Simulation summary

HSE06@PBE gives GeMg₂O₄ [Fd3̄m] a theoretical smallest direct gap of 5.136 eV. In the lab, GeMg2O4 (spinel, Fd-3m) shows an optical gap of 5.1 eV (film, spectroscopic ellipsometry).
PBEsol+D3(BJ) gives CdCl₂ [R3̄m] (uniaxial [112̄0] strain of +1.6%) a theoretical smallest direct gap of 3.425 eV. Experimentally, unstrained CdCl2 (R-3m) has a band gap of 6.4 eV (single crystal, near-normal-incidence reflectance).
GW (G0W0 from PBE) predicts that AlBaHSi [P3m1] has a theoretical smallest direct gap of 1.462 eV.
DFT-LDA predicts that cubic AgCl₆Cs₂Sb (4 GPa) has a theoretical smallest direct gap of 2.181 eV.
rSCAN predicts that Al₃As₄In [P4̄3m] has a theoretical smallest direct gap of 1.862 eV.
GW (G0W0 from PBE) predicts that rock-salt BaTe [Fm3̄m] (1 GPa) has a theoretical smallest direct gap of 2.767 eV.
WC gives MgTe₂Zn [P4̄m2] a theoretical smallest direct gap of 1.511 eV.
GW (G0W0 from PBE) predicts that cubic BAs [F-43m] has a theoretical smallest direct gap of 4.106 eV. Measurements on it find a smallest direct gap of 4.12 eV (298 K, ellipsometry).
HSE06@PBE gives CaGeO₃ [R3̄c] a theoretical smallest direct gap of 4.667 eV.
DFT (r2SCAN) gives Mg2SiO4 [Fd-3m] (+0.8% biaxial strain in the (001) plane) a theoretical smallest direct gap of 5.750 eV. Measurements on unstrained Mg2SiO4 (forsterite, olivine, Pnma) find a band gap of 8.8 eV (approximate).
PBE+D3(BJ) gives sinoite (N₂OSi₂) (8 GPa) a theoretical smallest direct gap of 5.782 eV.
HSE06@PBE predicts that N₂SiZn [R3m] has a theoretical smallest direct gap of 2.223 eV.
mBJ gives CdTe a theoretical smallest direct gap of 1.836 eV. When it is measured, the band gap is 1.5 eV (zinc blende).
DFT (r2SCAN) predicts that BiCoTi [F4̄3m] has a theoretical smallest direct gap of 1.792 eV.
DFT (r2SCAN) predicts that rutile GeO₂ [P4₂/mnm] (under biaxial strain of +1% in the (001) plane) has a theoretical smallest direct gap of 2.184 eV. Experimentally, unstrained GeO2 (rutile, P42/mnm) has a band gap of 4.68 eV (10 K, optical absorption).
mBJ predicts that CdF₆Pd [R3̄] has a theoretical smallest direct gap of 3.619 eV.
GW (G0W0 from PBE) predicts that C [Fd-3m] (at 10 GPa) has a theoretical smallest direct gap of 7.449 eV. In experiments on C (diamond, Fd-3m) at ambient pressure, the smallest direct gap is 7.3 eV.
DFT (PBE) predicts that AlBNP [P3m1] (under biaxial strain of +2.4% in the (0001) plane) has a theoretical smallest direct gap of 1.179 eV.
PBE0@PBE predicts that akimotoite (MgO₃Si) [R3̄] has a theoretical smallest direct gap of 8.823 eV. Measurements on MgO3Si (enstatite, Pbca) find a band gap of 8.8 eV (300 K, normal-incidence specular reflectance).
SCAN predicts that Br₄K₂Pd [P4/mmm] (+3% uniaxial deformation along [001], cell otherwise fixed) has a theoretical smallest direct gap of 1.571 eV. Experiment gives unstrained Br4K2Pd (P4/mmm) an optical gap of 1.82 eV (single crystal, 8 K, optical absorption).
DFT (r2SCAN) predicts that GeSi₃ [Fmm2] (uniaxial [100] strain of +1%) has a theoretical smallest direct gap of 0.381 eV.
GW (G0W0 from PBE) predicts that AsBeLi [P4/nmm] has a theoretical smallest direct gap of 1.984 eV.
DFT (PBE) predicts that Na₂O [Fm3̄m] (uniaxial [001] strain of -1%) has a theoretical smallest direct gap of 2.019 eV.
HSEsol predicts that CNNaO [R3m] (under biaxial strain of +1.2% in the (0001) plane) has a theoretical smallest direct gap of 6.060 eV.